Simulation summary

AlGa₅P₆ in P-4m2, #115, Ga-site Si (site 3 of 3), 1 in 20 / AK13 / calculated max. energy gap near E_F: 1.925 eV / calculated HOMO-LUMO gap: 0.000 eV
Bi2Ge3O9 in P63/m, Si substituting for Ge, 1 in 6 / DFT-r2SCAN / calculated max. energy gap near E_F: 3.798 eV / calculated HOMO-LUMO gap: 3.798 eV
ordered W₀.₅Mo₀.₅SeTe, neutral W antisite on the Mo site in a sheet, 36-atom cell / HISS / calculated max. energy gap near E_F: 1.697 eV / calculated HOMO-LUMO gap: 1.697 eV
ceria (CeO₂) in Fm-3m, #225 / RS-DDH / calculated max. energy gap near E_F: 3.557 eV / calculated HOMO-LUMO gap: 3.557 eV [expt.: band gap = 3.2 eV (bulk)]
ordered Cd₀.₇₅Zn₀.₂₅S in P-4m2, #115, Cd-site Hg (site 2 of 2), 1 in 12 / DFT-r2SCAN / calculated max. energy gap near E_F: 1.535 eV / calculated HOMO-LUMO gap: 1.535 eV
Zn₄Cd₂MgTe₇ in R3m, #160, neutral Mg antisite on the Zn site (site 4 of 4), 42-atom cell / DFT-HSE06 / calculated max. energy gap near E_F: 1.850 eV / calculated HOMO-LUMO gap: 1.850 eV
AgAlSe2O8 in C2/m, Ge substituting for Al, 1 in 4 / DFT-HSE06 / calculated max. energy gap near E_F: 2.835 eV / calculated HOMO-LUMO gap: 0.000 eV
ordered Cd₀.₂Zn₀.₈S in Cm, #8, neutral Cd antisite on the Zn site (site 1 of 4), 30-atom cell / DD-r²SCANH / calculated max. energy gap near E_F: 3.427 eV / calculated HOMO-LUMO gap: 3.427 eV [expt.: Cd0.2Zn0.8S (alloy, F-43m): band gap = 3.25 eV (film, 190 nm, optical absorption)]
CdAt3 in C2, neutral At vacancy (site 1 of 4), 32-atom cell / DFT-HSE06 (remark: doubtful) / calculated max. energy gap near E_F: 0.966 eV
Ba4SrTe5 in Fmmm, P substituting for Te (next to 5 Ba and 1 Sr), 1 in 15 / DFT-HSE06 / calculated max. energy gap near E_F: 1.953 eV / calculated HOMO-LUMO gap: 0.000 eV
HfS2, sheet / PBE0@PBE / calculated max. energy gap near E_F: 2.939 eV / calculated HOMO-LUMO gap: 2.939 eV
ordered Mg₀.₅Zn₀.₅O in I-42d, #122, Zn-site Ga, under +0.75% of biaxial strain in the (001) plane, 1 in 8 / DFT (LDA) / calculated max. energy gap near E_F: 1.859 eV / calculated HOMO-LUMO gap: 0.000 eV [expt.: Mg0.5Zn0.5O (alloy, P63mc): band gap = 4.5 eV (film)]